DFT results

The (110) surface of NbMoPt4 (space group Pmmm) (6.8 Å film) was studied in PET-OMat-S (machine-learned potential), where its surface energy equals 1.89 J/m2. Within GGA-PBEsol, the (001) surface of La2Au (space group Pnma) (14.1 Å film) is found to have a surface energy of 0.89 J/m2. In_Sb in Pd6SbY (space group #123) (1 of 4 replaced) was studied in GGA-PBEsol, where its density of states within about 0.4 eV of the Fermi level equals 0.415 states/eV per atom. AlInO8Os2 (space group #2) was studied in GGA-PBEsol (remark: doubtful), where its reflectance at 589 nm equals 22.72 %, its refractive index at 589 nm equals 2.645, its extinction coefficient at 589 nm equals 0.636, its refractive index at 193 nm equals 2.208 and its extinction coefficient at 193 nm equals 1.075. A slab model of the (0001) surface of Ag3Sn (≈7 Å thick, Sn → Bi substitution at the outermost Sn sites) was studied in DFT-LDA, where its theoretical band gap equals 0.00 eV. NaLiInGaS4 (space group I-4) was studied in SevenNet-0 (machine-learned potential), where its shear modulus (Hill average) equals 13.15 GPa, its Young's modulus (Hill average) equals 35.04 GPa, its elastic constant C11 equals 50.05 GPa, its elastic constant C12 equals 24.91 GPa, its elastic constant C13 equals 30.35 GPa and its elastic constant C33 equals 42.09 GPa. Within HSE, Pd_In in D019 InTi3 (1 of 6 replaced) (remark: doubtful: it includes the strain energy of another functional's geometry) is found to have a substitution energy of 0.43 eV. Within r2SCAN+D3(BJ), a substitutional vanadium impurity at the hafnium site in At4Hf (space group #2) (1 of 6 replaced) is found to have a lattice constant a of 7.253 Å, a lattice constant b of 8.168 Å, a lattice constant c of 8.179 Å, a mean distance from the doped site to its 6 nearest neighbours of 2.856 Å and a change in volume per atom of -1.747 %. Sc substituting for Nb (next to 4 Mo and 4 Rh) in Nb4Mo3Rh (space group Pmmm) (1 in 16) was studied in PET-MAD-S 1.6 (machine-learned potential), where its substitution energy equals -0.21 eV. the Hg2STe2Zn(11-20) surface (space group #156) (8.7 Å slab) was studied in HSEsol, where its theoretical band gap equals 1.64 eV. The (100) surface of Ni6SnTe2 (space group I4mm) (3.7 Å film) was studied in HSE12s, where its theoretical band gap equals 0.00 eV. the F3Na(11-20) surface (space group #166) (3.7 Å slab) was studied in r²SCAN, where its electron affinity equals 5.93 eV. the Al2PtSr(11-20) surface (space group #166) (10.8 Å slab) was studied in GGA-PBEsol, where its work function equals 3.77 eV. TaNi5 (space group P-1) was studied in GGA-PBEsol, where its volume equals 11.4 Å³/atom. Within r²SCAN, the Ag4Pt7(100) surface (space group #12) (8.9 Å slab) is found to have a density of states within about 0.2 eV of the Fermi level of 0.856 states/eV per atom. Within HSE, the (001) surface of PtNi2 (space group I41/amd) (22.0 Å film) is found to have a theoretical band gap of 0.00 eV. A neutral Al vacancy (next to 4 Pt and 3 Ru) in Ru3Pt4NiAl4 (space group Cm) (36-atom cell) was studied in r²SCAN, where its density of states within about 0.4 eV of the Fermi level equals 0.721 states/eV per atom. Within mTASK, a slab model of the (11-20) surface of SSc2Si (t_film ≈ 7 Å, surface ∥ parent {110}_cubic, outermost Sc → In) (remark: doubtful) is found to have a work function of 3.89 eV. The (101) surface of Ca5Ag (space group P4/mmm) (11.0 Å film) was studied in r2SCAN+SOC, where its theoretical band gap equals 0.00 eV. Within MACE-MPA-0 (machine-learned potential), Hf_Ca in CaScSe2 (space group #123) (1 of 8 replaced) is found to have a substitution energy of 2.19 eV. Within HSE, cation-ordered rock salt Li3NbO4 is found to have a formation energy of -2.50 eV/atom. the CaMg5P4(11-20) surface (space group #164) (8.4 Å slab) was studied in HSE, where its surface energy equals 0.94 J/m2. Zn substituting for Hg in Cu2HgSiS4 (space group Pmn21) (1 in 4) was studied in HSE (remark: doubtful: it includes the strain energy of another functional's geometry), where its substitution energy equals -1.34 eV. Ag_Cu in CuLa3S7Sn (space group #173) (1 of 4 replaced) was studied in HSEsol, where its theoretical widest gap near the Fermi level equals 2.925 eV and its theoretical gap between filled and empty levels equals 2.925 eV. Within r²SCAN, Si substituting for Sn in Zn2SnGeAs4 (space group I-4) (1 in 5) is found to have a lattice constant a of 5.739 Å, a lattice constant c of 11.41 Å, a mean distance from the doped site to its 4 nearest neighbours of 2.387 Å and a change in volume per atom of -1.655 %. NbCoTe2 (space group Cmce) was studied in OFR2, where its density of states within about 0.4 eV of the Fermi level equals 0.863 states/eV per atom. Within r²SCAN, neutral V_Ga (site 2 of 2) in Ga2MnNiRh4 (space group #123) (32-atom cell, μi = μi(pure element)) is found to have a formation energy of 4.10 eV. Within GGA-PBEsol, CrNbO6Sr2 (space group #12) (remark: not the ground state) is found to have a theoretical widest gap near the Fermi level of 0.422 eV and a theoretical gap between filled and empty levels of 0.422 eV. Experimentally, CrNbO6Sr2 (Fm-3m) has a band gap of 2.36 eV (diffuse reflectance). Within DFT-LDA, Sn_In in Hf6In2Pd (space group #189) (1 of 6 replaced) (remark: doubtful: it includes the strain energy of another functional's geometry) is found to have a substitution energy of -0.83 eV. Within GGA-PBEsol, the (0001) surface of VMo6 (space group R-3m) (18.8 Å film) is found to have a theoretical band gap of 0.00 eV. Neutral Sb_P (site 2 of 3) in As2Ga7P3Sb2 (space group #8) (42-atom cell, μi = μi(pure element)) was studied in PET-OMat-S+D3(BJ) (machine-learned potential), where its formation energy equals 0.55 eV. Within r2SCAN+D3(BJ), the Al2Ga3NP4(010) surface (space group #8) (5.6 Å slab) (remark: doubtful: it includes the strain energy of another functional's geometry) is found to have a surface energy of 1.14 J/m2.